Compound	Symmetry	Case	Method	Result	measured
Li<sub>2</sub>CoMn<sub>3</sub>O<sub>8</sub>	R-3m	uniaxial strain ε = +2% along [11-20]	PBE	theoretical electronic band gap 0.00 eV	-
Si2N2O	Cmc21	-	PBE	harmonic mean of the directional hole effective masses 2.357 mₑ	-
MgNb<sub>2</sub>O<sub>6</sub> (magnesium metaniobate)	P4<sub>2</sub>/mnm	-	PBE	m<sub>e</sub>* 1.63 mₑ	-
rutile vanadium(IV) oxide	P4<sub>2</sub>/mnm	uniaxial strain ε = -2% along [001]	r2SCAN+rVV10	net magnetization 0.33 Bohr magnetons per atom	-
HfTiS<sub>2</sub>Se<sub>2</sub>	-	sheet, uniaxial strain of +2.4% parallel to the shortest primitive vector, no Poisson relaxation	PET-OMat-S (machine-learned potential)	elastic strain energy 4.373 meV per atom; uniaxial stress (tension positive) 1.548 N/m	-
CsCl-type PdMn	-	(110) biaxial strain, ε = +1.5%	PBEsol	average DOS within approximately ±0.4 eV of the Fermi level 0.588 states/eV per atom; largest local magnetic moment (spin contribution) 3.802 Bohr magnetons; elastic strain energy 4.120 meV per atom; mean in-plane stress σ<sub>∥</sub> (positive = tensile) 3.137 GPa	unstrained PdMn (P4/mmm): ordered moment = 4.4 μB (for Mn, neutron diffraction)
HfZrSe<sub>4</sub>	C2/m	-	PET-OMat-S+D3(BJ) (machine-learned potential)	mean atomic volume 24.3 Å3/atom	-
YRh<sub>2</sub>	Fd-3m	-	PBEsol	mean atomic volume 17.2 Å3/atom	volume = 17.56 Å³/atom (diffraction)